HgTe (F-43m) | PBEsol | bulk modulus 42 GPa [lab value: bulk modulus = 42.3 GPa]
Cs2AgBiCl6 double perovskite | BLYP | bulk modulus 19 GPa
rocksalt AgCl (Fm-3m) | PET-OMAD, Reuss's bound at 300 K, on a structure that the potential relaxed and DFT didn't | bulk modulus 51 GPa [lab value: bulk modulus = 43.9 GPa]
CdTe | vdW-DF3-opt2 | bulk modulus 39 GPa [lab value: bulk modulus = 42 GPa (zincblende, powder, high-pressure XRD)]
bixbyite In2O3 | B3LYP | bulk modulus 158 GPa [lab value: bulk modulus = 184 GPa (powder, synchrotron XRD in diamond anvil cell at room temperature)]
half-Heusler HfNiSn (F-43m) | AM05 | bulk modulus 141 GPa
Cu (Fm-3m) | LDA | bulk modulus 190 GPa [lab value: bulk modulus = 140 GPa (fcc)]
Mn2SiO4 (Pnma) | rVV10, Reuss's bound, as under hydrostatic pressure | bulk modulus 68 GPa [lab value: bulk modulus = 128 GPa (298 K, isothermal)]
Ti2InC MAX phase | r2SCAN | bulk modulus 138 GPa [lab value: bulk modulus = 148 GPa (MAX phase)]
body-centered tetragonal NbO2 (I4_1/a) | r2SCAN+D3 | bulk modulus 242 GPa [lab value: bulk modulus = 230 GPa (distorted rutile (alpha), powder, equation of state from x-ray diffraction)]
monazite LaPO4 | BLYP, Reuss's bound, as under hydrostatic pressure | bulk modulus 93 GPa [lab value: bulk modulus = 117 GPa (polycrystal)]
GdB6 (Pm-3m) | BEEF-vdW | bulk modulus 168 GPa [lab value: bulk modulus = 190 GPa (single crystal, 298 K, X-ray compression)]
rocksalt LiH | B3LYP | bulk modulus 36 GPa [lab value: bulk modulus = 31.3 GPa (single crystal, 298 K, natural Li isotopes, adiabatic)]
hexagonal ReB2 (P63/mmc) | r2SCAN, Reuss's bound at 300 K | bulk modulus 337 GPa [lab value: bulk modulus = 360 GPa (hexagonal ReB2, synchrotron powder XRD in diamond anvil cell)]
BaZnF4 (Cmc2_1) | BEEF-vdW, Reuss's bound, as under hydrostatic pressure | bulk modulus 50 GPa
kagome-staircase Ni3V2O8 | r2SCAN+U, Reuss's bound at 300 K | bulk modulus 137 GPa [lab value: bulk modulus = 143 GPa (powder, high-pressure X-ray diffraction to 7.6 GPa)]